Computed values

rev-vdW-DF2 run on γ-selenium(IV) oxide finished: average volume per atom = 14 Å³ per atom [measured: SeO2 (P42/mbc): volume = 14.75 Å³/atom (286 K, diffraction)]
r2SCAN run on rhombohedral BiFeO3 [R3c], +1.8% shear strain between [0001] and [11-20] finished: maximum local spin moment = 3.878 μB, energy relative to the unstrained structure = 0.413 meV per atom, shearing stress = 0.580 GPa [measured: unstrained BiFeO3 (perovskite, R3c): ordered moment = 3.7 μB (for Fe, neutron diffraction)]